Calculated properties

Crystal  Space group  Case  experiment  Method  Remark  Result
CaFCl  P63/mmc  +2% biaxial strain in the (11-20) plane  -  r2SCAN  -  theoretical band gap 6.2 eV
ZnHgS2  P3m1, trigonal  -1% biaxial strain in the (11-20) plane  -  PBE  -  theoretical band gap 0.5 eV
B2 nickel monoaluminide  -  at 12 GPa  NiAl (Pm-3m) at ambient pressure: volume 11.96 Å³/atom (diffraction)  PET-MAD-S 1.6 (machine-learned potential)  -  volume 11 Å³ per atom
NaKCl2  P-3m1, trigonal  +1.5% biaxial strain in the (0001) plane, other dimensions held  -  LDA  -  mean electron effective mass 0.40 electron masses
Ge2Sn  Imm2, orthorhombic  -  -  r2SCAN  -  density 5.470 g/cm³; mean distance to the nearest neighbour 2.528 Å; lattice constant a 4.225 Å; lattice constant b 12.68 Å; lattice constant c 5.986 Å; mean distance from the Sn site to its 4 nearest neighbours 2.642 Å
CaYGaO4  I4mm  -  -  PBE  -  density 5.069 g/cm³; mean distance to the nearest neighbour 2.038 Å; lattice constant a 3.793 Å; lattice constant c 11.96 Å; mean distance from the Ga site to its 6 nearest neighbours 1.964 Å
W4S5Se3  P3m1, trigonal  -1.5% biaxial strain in the (0001) plane, other dimensions held  -  PBE+D3(BJ)  -  mean electron effective mass 0.48 electron masses
Pb2SbNbO6  Amm2, orthorhombic  +2% biaxial strain in the (010) plane  -  PBE  -  longest distance from O to its first shell of neighbours 1.982 Å
V3YLiO8  P3m1, trigonal  -  -  PBE+U  -  largest spin moment on one atom 1.030 μB
CdSnO3  C2/m  -3% biaxial strain in the (010) plane  -  MACE-MPA-0 (machine-learned potential)  -  energy relative to the unstrained cell 15.92 meV/atom; mean in-plane stress, positive in tension -5.883 GPa
Ge3Si7  Cm, monoclinic  -0.8% uniaxial strain along [010]  -  GFN1-xTB (tight binding)  doubtful: the gap is so narrow that the bands may be inverted  mean electron effective mass 0.33 electron masses
TiZnGa2  P4/mmm  +0.5% uniaxial strain along [001]  -  PBE  -  lattice constant a 3.967 Å; lattice constant c 3.906 Å; density 6.826 g/cm³; mean distance to the nearest neighbour 2.784 Å; shortest distance from Ti to its first shell of neighbours 2.784 Å; longest distance from Ti to its first shell of neighbours 2.805 Å
Mo2Se3Te  P3m1  -1.5% uniaxial strain along [11-20]  -  MACE-MPA-0+D3(BJ) (machine-learned potential)  -  lowest optical phonon at the zone centre (negative if imaginary) 20.43 cm⁻¹
SnInAg2  P3m1, trigonal  -0.8% biaxial strain in the (0001) plane  -  PET-MAD-S 1.6 (machine-learned potential)  -  volume 22 Å³ per atom
Cd3Mg2STe4  Cm, monoclinic  -0.8% uniaxial strain along [010]  -  LDA  -  mean electron effective mass 0.10 electron masses
rhombohedral perovskite potassium niobate  -  +1% uniaxial strain along [11-20], other dimensions held  -  PBE  doubtful  hole mass (harmonic mean over directions) 1.679 m_e